312 MAX phase Ti3GeC2 by PBE0 → elastic constant C33 367 GPa, elastic constant C44 151 GPa, elastic constant C66 133 GPa
C15 CaAl2 (space group Fd-3m) by PBE0 → elastic constant C33 121 GPa, elastic constant C44 38.2 GPa, elastic constant C66 38.2 GPa
cubic rubidium tetrahydroborate (space group F-43m) by vdW-DF2 → elastic constant C33 36.0 GPa, elastic constant C44 5.0 GPa, elastic constant C66 5.0 GPa
rutile titania (space group P42/mnm) by r2SCANh → elastic constant C33 539 GPa, elastic constant C44 134 GPa, elastic constant C66 246 GPa; vs lab value: C33 480 GPa, C44 123.9 GPa (rutile, single crystal), C66 194 GPa (rutile, single crystal, 293 K)
Mn5Si3-type pentatitanium trisilicide by r2SCANh → elastic constant C33 306 GPa, elastic constant C44 110 GPa, elastic constant C66 97.1 GPa; vs lab value: C33 268 GPa (hexagonal Ti5Si3, 298 K), C44 93 GPa (hexagonal Ti5Si3, 298 K), C66 89.3 GPa (single crystal, rectangular parallelepiped resonance)
antifluorite Na2S (space group Fm-3m) by DFT (LDA) → elastic constant C33 61.0 GPa, elastic constant C44 19.9 GPa, elastic constant C66 19.9 GPa; vs lab value: C44 21.3 GPa (antifluorite)
K (space group Im-3m) by DFT-PBEsol → elastic constant C33 4.2 GPa, elastic constant C44 2.9 GPa, elastic constant C66 2.9 GPa; vs lab value: C44 1.88 GPa (single crystal)
lanthanum hexaboride (LaB6) (space group Pm-3m) by DFT-PBEsol → elastic constant C33 489 GPa, elastic constant C44 91.0 GPa, elastic constant C66 91.0 GPa; vs lab value: C44 84 GPa (single crystal, 200 K, ultrasonic)